First-principles data

Formula  Space group  Functional  Result  measured
Ca2CuZn2P3  P63/mmc  hybrid DFT (HSE06)  calculated direct gap Eg^dir 1.28 eV  -
BaTa2O6  P-31m  r2SCANh  calculated direct gap Eg^dir 5.89 eV; calculated band gap including spin-orbit coupling 5.71 eV; D_calc 7.04 g/cm^3; decomposition energy ΔEd (compound minus competing phases) 16 meV atom⁻¹  BaTa2O6 (hexagonal, P6/mmm): density 7.65 g/cm³ (experimental density); BaTa2O6 (orthorhombic): band gap 4.1 eV; BaTa2O6 (tetragonal, P4/mbm): band gap 3.8 eV
AlGeTaO6  P4_2nm  hybrid DFT (HSE06)  calculated direct gap Eg^dir 3.79 eV  -
Cu2TiTa3O11  Cc  r2SCAN+U  calculated direct gap Eg^dir 0.34 eV  -
Y2Hf2O7 pyrochlore  -  hybrid DFT (HSE06)  calculated direct gap Eg^dir 4.80 eV  -
V2WO8  Cm  hybrid DFT (HSE06)  calculated direct gap Eg^dir 2.94 eV  -
titanite-type CaGe2O5  C2/c  hybrid DFT (HSE06)  calculated direct gap Eg^dir 4.75 eV  -
BaLaNb2O3N3  P1  hybrid DFT (HSE06)  calculated direct gap Eg^dir 1.94 eV; calculated band gap including spin-orbit coupling 1.93 eV; D_calc 6.67 g/cm^3; decomposition energy ΔEd (compound minus competing phases) 21 meV atom⁻¹  -
AgNbO3  R3c  LAK  calculated direct gap Eg^dir 3.02 eV  AgNbO3 (Pbcm): band gap 2.8 eV (polycrystal, UV-vis absorption)
Y2Al2C3  R-3m  hybrid DFT (HSE06)  calculated direct gap Eg^dir 0.63 eV  -
Ca4CoHf6Ti5O27F  P1  hybrid DFT (HSE06)  calculated direct gap Eg^dir 4.46 eV; calculated band gap including spin-orbit coupling 4.41 eV  -
RaSr2PbTe4  Cmmm  hybrid DFT (HSE06)  calculated direct gap Eg^dir 2.74 eV  -
Ag2CdSiSeS3  Cm  hybrid DFT (HSE06)  calculated direct gap Eg^dir 1.99 eV; calculated band gap including spin-orbit coupling 1.84 eV; D_calc 4.74 g/cm^3; decomposition energy ΔEd (compound minus competing phases) 25 meV atom⁻¹  -
K2CN2  C2/m  hybrid DFT (HSE06)  calculated direct gap Eg^dir 4.62 eV  -
Ba2SiO4  P213  r2SCAN0  calculated direct gap Eg^dir 6.55 eV; calculated band gap including spin-orbit coupling 6.51 eV; D_calc 4.59 g/cm^3; decomposition energy ΔEd (compound minus competing phases) 110 meV atom⁻¹  Ba2SiO4 (Pnma): density 5.4 g/cm³
Na2LaSbS4  C2  hybrid DFT (HSE06)  calculated direct gap Eg^dir 2.01 eV  -